Simulation summary

monoclinic ordered RbTe0.75Se0.25 [Pm, #6], +3% biaxial strain in the (001) plane, other dimensions held by hybrid DFT (HSE06) -> calculated band gap 1.75 eV
antiperovskite Lu3AlC [Pm-3m], on the lattice of Lu3TlC by DFT (r2SCAN) -> density of states within about 0.2 eV of the Fermi level 0.122 states/eV per atom
monoclinic Mo4WSc [C2/m, #12], -2% uniaxial strain along [001] by DFT-PBEsol -> volume 15.8 Å³ per atom
trigonal GeSb4S7 [P-3m1, #164] by r²SCAN+rVV10 -> lattice constant a 3.875 Å, lattice constant c 21.66 Å, density 4.622 g/cm³, mean distance to the nearest neighbour 2.687 Å, shortest distance from S to its first shell of neighbours 2.654 Å, longest distance from S to its first shell of neighbours 2.888 Å
FeAlGe [I4mm] by SevenNet-0 (machine-learned potential) -> volume 13.0 Å³ per atom
CaBi2HfO6 [P-6m2] by B3PW91 -> calculated smallest direct gap 2.237 eV, median energy of the optical transitions 7.708 eV
tetragonal MoZr2Ge2 [P4/mbm, #127], +2% biaxial strain in the (100) plane by WC (remark: doubtful: the k-mesh, or the interpolation on it, may be too coarse) -> density of states within about 0.2 eV of the Fermi level 0.334 states/eV per atom
NaInSnTe4 [I-4] by MACE-MPA-0 (machine-learned potential) -> elastic constant C44 11.81 GPa, Poisson's ratio (Hill average) 0.294, longitudinal speed of sound in a polycrystal 2.331 km/s, transverse speed of sound in a polycrystal 1.258 km/s, elastic Debye temperature 123.5 K
rhombohedral Pb5SSe2Te2 [R-3m, #166], R-3m order with 43% unlike pairs by DFT-PBEsol -> volume 29.7 Å³ per atom
rhombohedral SrB2PtO6 [R-3, #148], -2.4% biaxial strain in the (0001) plane by hybrid DFT (HSE06) -> mean electron mass 1.83 electron masses
anti-CdI2-type Ti2O [P-3m1] by mBEEF -> energy of formation -1.94 eV per atom
D022 Pd3Nb [I4/mmm, #139] by DFT (r2SCAN) -> volume 15.3 Å³ per atom [expt.: volume 14.90 Å³/atom (diffraction)]
tetragonal Co4Mn2SiGe [P4/mmm, #123], -1% biaxial strain in the (001) plane by DFT-PBEsol -> density of states within about 0.2 eV of the Fermi level 0.309 states/eV per atom, spin polarisation near the Fermi level 94.21 %, largest spin moment on one atom 3.041 μB, energy relative to the unstrained cell 1.918 meV/atom, mean in-plane stress, positive in tension -2.945 GPa
orthorhombic In3As2Sb [Immm, #71], +1% biaxial strain in the (001) plane by hybrid DFT (HSE06) -> calculated band gap 0.00 eV
triclinic C10H10AuN2S8 [P-1, #2] by r²SCAN+D3(BJ) -> lattice constant a 7.534 Å, lattice constant b 7.899 Å, lattice constant c 15.04 Å, density 2.491 g/cm³, mean distance to the nearest neighbour 1.358 Å [expt.: a = 7.506, b = 7.918, c = 15.184 Å (single crystal, 150 K, single-crystal X-ray diffraction, on the paper's own axes)]
SnGeSeTe [R3m], +3% uniaxial strain along [0001] by r²SCAN+rVV10 -> calculated smallest direct gap 0.482 eV